Simulation summary

[DFT-PBE] InGa₂AlO₆ (R3), 23% unlike-species pairs, R3 ordering (remark: doubtful: it includes the strain energy of another functional's geometry): ΔH_f = -1.99 eV/atom
[DFT (LDA)] CdZn₂STe₂ (Cm) (remark: without LO-TO splitting): highest-frequency Γ mode without LO–TO splitting = 310 1/cm
[DFT-PBEsol] VHfS₂Se₂, two-dimensional crystal, uniaxial strain ε_xx = +2%, x ∥ shortest lattice vector: resulting in-plane strain in the transverse direction = -0.389 %
[DFT-PBE] Nb₂V₂CN₃ (Imm2), -3% strain applied along the [001] axis: computed band gap E_g = 0.00 eV
[DFT-r2SCAN] W₃VSe₈ (P3m1): magnetization M = 0.08 μ_B/atom
[DFT-PBEsol] NiFe (Fmmm), +2% strain applied along the [100] axis: magnetization M = 1.58 μ_B/atom; vs observed: unstrained NiFe (alloy, Fm-3m): saturation moment per atom = 1.64 μB (magnetic induction)
[PBE+D3(BJ)] WS₂ (P6₃/mmc), +1% (0001) biaxial strain: ε_s = 11.7
[PBE0@PBE] Y₃CdAlS₇ (P6₃), +1.5% biaxial strain parallel to (0001), zero out-of-plane strain: computed lowest direct band-gap energy E_dir = 4.091 eV